Calculated properties

LDA run on HINi [P63/mmc], keeping the VHI lattice finished: largest spin moment on one atom = 0.000 μB
r²SCAN run on Co2Li14O9 [P-3] finished: largest spin moment on one atom = 2.530 μB
r²SCAN run on Nd2NiO4 [Fmmm], pressure: 5 GPa finished: largest spin moment on one atom = 2.890 μB; vs lab value: Nd2NiO4 (low-temperature tetragonal (LTT) Ruddlesden-Popper, P42/ncm) at ambient pressure: ordered moment = 3.2 μB (powder, for Nd, 1.5 K, earlier experiment)
PBE+U run on B3Co5FO9 [Cm] finished: largest spin moment on one atom = 2.760 μB
BLYP run on manganese(II) selenide [R-3m], pressure: 4 GPa finished: largest spin moment on one atom = 4.098 μB
GGA-PBE run on BiFe3O8 [R-3m] finished: largest spin moment on one atom = 1.549 μB
PBE+U run on AlEu2Ir4Si4 [Cmcm] finished: largest spin moment on one atom = 6.720 μB
revPBE run on In2MnTe4Zr [I-42m] finished: largest spin moment on one atom = 3.973 μB
GGA-PBE run on Cu2MnS4Ti [I-42m] (remark: not the ground state) finished: largest spin moment on one atom = 4.218 μB
GGA-PBEsol run on PbBiFeTiO6 [Imm2], +2% biaxial strain in the (001) plane finished: largest spin moment on one atom = 3.874 μB, energy relative to the unstrained cell = 4.918 meV/atom, mean in-plane stress, positive in tension = 2.977 GPa
revPBE run on La2FeBiO6 [R-3] (remark: not the ground state) finished: largest spin moment on one atom = 3.942 μB
GGA-PBE run on Fe2IrNi [P4/mmm] finished: largest spin moment on one atom = 3.055 μB
vdW-DF-C09 run on F4MnNi [Cmmm] finished: largest spin moment on one atom = 4.491 μB
PBE+U run on Cu6NiO4 [P21212] finished: largest spin moment on one atom = 1.750 μB
GGA-PBE run on AgCuGeO3 [Pmm2] finished: largest spin moment on one atom = 0.104 μB
GGA-PBEsol run on FeNdNi4 [P-6m2], pressure: 12 GPa finished: largest spin moment on one atom = 2.798 μB
GGA-PBEsol run on γ-HMnO2 [P21/c], pressure: 16 GPa finished: largest spin moment on one atom = 3.229 μB
r²SCAN run on NaO8V4 [C2/m] finished: largest spin moment on one atom = 1.650 μB
rev-vdW-DF2 run on ferrous sulfide [Cmme], keeping the FeSe lattice finished: largest spin moment on one atom = 0.377 μB; vs lab value: unstrained FeS (hexagonal): ordered moment = 4 μB (for Fe, neutron diffraction)
GGA-PBEsol run on GaGdMg [P-62m] finished: largest spin moment on one atom = 6.971 μB
GGA-PBE run on AlFeLa2O6 [I4/m], +1.5% biaxial strain parallel to (110) (remark: doubtful: the cells may be in different spin or electronic states, so their differences needn't come from the stated change) finished: largest spin moment on one atom = 3.972 μB, energy relative to the unstrained cell = -49.96 meV/atom, mean in-plane stress, positive in tension = 1.616 GPa
GGA-PBE run on europium monosulfide [Fm-3m] finished: largest spin moment on one atom = 7.053 μB
PBE+U run on CrNa4O5Pd [Cmcm] finished: largest spin moment on one atom = 2.130 μB
HSEsol run on CsCrP2Se7 [C2] finished: largest spin moment on one atom = 3.159 μB
r²SCAN run on MnGa2O4 [Fd-3m] finished: largest spin moment on one atom = 4.480 μB; vs lab value: ordered moment = 3.6 μB (spinel, for Mn, Mn2+ on tetrahedral A sites, neutron diffraction)
HSE run on SrTi2HfO6 [R32] finished: largest spin moment on one atom = 0.632 μB
GGA-PBE run on lithium ferrophosphate [R-3], +4.5% biaxial strain parallel to (0001) (remark: not the ground state) finished: largest spin moment on one atom = 3.355 μB, energy relative to the unstrained cell = 25.03 meV/atom, mean in-plane stress, positive in tension = 7.372 GPa; vs lab value: unstrained LiFePO4 (Pnma): ordered moment = 4.09 μB (for Fe)
r2SCAN+rVV10 run on CoBr2 [P-3m1] finished: largest spin moment on one atom = 2.583 μB; vs lab value: ordered moment = 2.86 μB (for Co, 4.2 K)
GGA-PBE run on CaS3V [P4mm], ferromagnetic finished: largest spin moment on one atom = 1.049 μB
GGA-PBE run on Al13Mn2Nb3 [Cmmm] finished: largest spin moment on one atom = 2.230 μB
GGA-PBE run on cobalt metastannate [R-3] (remark: not the ground state) finished: largest spin moment on one atom = 2.591 μB
GGA-PBEsol run on Cd2Mn3O8 [C2/m], keeping the Zn2Mn3O8 lattice finished: largest spin moment on one atom = 2.368 μB